| compound | symmetry | case | expt. | method | volume [Å³/atom] |
|---|---|---|---|---|---|
| CuNaH3 | Pm-3m | - | - | DFT (r2SCAN) | 8.3 |
| Na3OI | Pm-3m | - | - | r2SCAN+rVV10 | 20.0 |
| GaZnNa2H2 | R3m | - | - | DFT (r2SCAN) | 16.8 |
| ordered BiIn0.5Al0.5Se3 | Pm | - | - | optB86b-vdW | 26.3 |
| CuSiB6 | Cmce | - | - | DFT (r2SCAN) | 8.9 |
| InAg3Se2I2 | P-4m2 | - | - | r2SCAN+rVV10 | 30.7 |
| Re3Sr2O12I | P-1 | no spin | - | DFT (r2SCAN) | 20.1 |
| InHg2LiTe4 | I-42m | - | - | DFT-PBEsol | 33.4 |
| SnPb2F6 | I4/mmm | - | - | r2SCAN+rVV10 | 16.8 |
| PdRbCsC2 | P3m1 | - | - | DFT (r2SCAN) | 28.1 |
| SnBaGeH | P4/nmm | - | - | r2SCAN+rVV10 | 23.9 |
| beta-Mg3As2 | P-3m1 | - | Mg3As2 (Pn-3m): volume 22.70 Å³/atom (diffraction) | DFT (r2SCAN) | 21.2 |